DFT results

Compound & Space group & System & Theory & Work function [eV] & experiment \\
\hline
A15 Nb3Al (221) surface & Pm-3n, cubic & - & DFT-r2SCAN & 3.90 & - \\
As2 Au2 Ca1 Sr1 (01-12) surface & P-3m1, trigonal & - & r²SCAN+rVV10 & 3.61 & - \\
LiFe6Ge4 & R-3m & (01-12) surface & DFT-r2SCAN & 4.16 & - \\
α-Ta3P (210) surface & - & - & DFT-r2SCAN & 3.64 & - \\
Au2 Cu1 Y1 (010) surface & Pmmn, orthorhombic & - & r²SCAN+rVV10 & 3.83 & - \\
Fe1 Ge3 Ni2 (011) surface & Pnma, orthorhombic & - & DFT-PBEsol & 4.57 & - \\
Fe3 Ni2 (21-1) surface & C2/m, monoclinic & - & DFT-PBEsol & 5.09 & - \\
Fe1 Ir3 (10-10) surface & P6_3/mmc, hexagonal & - & DFT-r2SCAN & 5.05 & - \\
Cu1 Ir1 Zn3 (511) surface & Cmmm, orthorhombic & - & DFT-r2SCAN & 4.81 & - \\
Cr4Pd & I4/m & (100) surface & r²SCAN+rVV10 & 4.00 & - \\
Al1 O2 Pt3 (01-12) surface & R-3m, rhombohedral & - & DFT-r2SCAN & 5.34 & - \\
C1 Mn2 Mo1 (021) surface & Pnma, orthorhombic & - & DFT-r2SCAN & 4.26 & - \\
KSbO3-type Bi3Os3O11 (111) surface & - & - & DFT-r2SCAN & 4.56 & - \\
Ti2Fe3Al & Cmcm & (100) surface & DFT-r2SCAN & 4.07 & - \\
Si3 V1 W4 (110) surface & I4/mcm, tetragonal & - & DFT-r2SCAN & 4.81 & - \\
Co4 Pd4 Zn1 (100) surface & I4/mmm, tetragonal & - & DFT-r2SCAN & 4.36 & - \\
Be1 Fe1 Si1 (010) surface & Fdd2, orthorhombic & NSP calculation & DFT-r2SCAN & 4.64 & - \\
ScTaN2 & P63/mmc & (0001) surface & DFT-r2SCAN & 3.47 & - \\
MnPdPt2 & P4/mmm & (212) surface & DFT-r2SCAN & 4.80 & - \\
Al1 Ir1 Mg1 Zr1 (110) surface & F-43m, cubic & - & DFT-r2SCAN & 3.82 & - \\
epsilon′-FeH (10-11) surface & - & - & DFT-r2SCAN & 4.50 & - \\
Ir3 Mn1 (10-12) surface & P6_3/mmc, hexagonal & - & DFT-r2SCAN & 4.90 & - \\
TaNb2 & I4/mmm & (110) surface & DFT-r2SCAN & 4.64 & - \\
Co2 Lu1 Zn4 (310) surface & I4/mmm, tetragonal & - & DFT-r2SCAN & 3.97 & - \\
Co1 Pd5 Sb3 (010) surface & Amm2, orthorhombic & NSP calculation & DFT-r2SCAN & 4.70 & - \\
Te2 V1 (0001) surface & P-3m1, trigonal & - & r²SCAN+D4 & 5.15 & Te2 V1 (P-3m1): work function 4.7 eV (film, 1 layer, (001) face, 300 K, synchrotron photoemission) \\
LuTaRu4Sn2 & R-3m & (01-18) surface & DFT-r2SCAN & 4.23 & - \\
Mn2Ir & I41/amd & (116) surface & DFT-r2SCAN & 4.76 & - \\
Cu1 O2 Ti4 (130) surface & Cmcm, orthorhombic & - & DFT-r2SCAN & 3.54 & - \\
B1 Ru3 (11-20) surface & R-3c, rhombohedral & - & DFT-r2SCAN & 4.96 & - \\
Al3 Sc2 Zn1 (111) surface & Fmmm, orthorhombic & - & DFT-r2SCAN & 3.95 & - \\
Fe4Be3Si & I4/mcm & (102) surface & DFT-PBEsol & 4.68 & - \\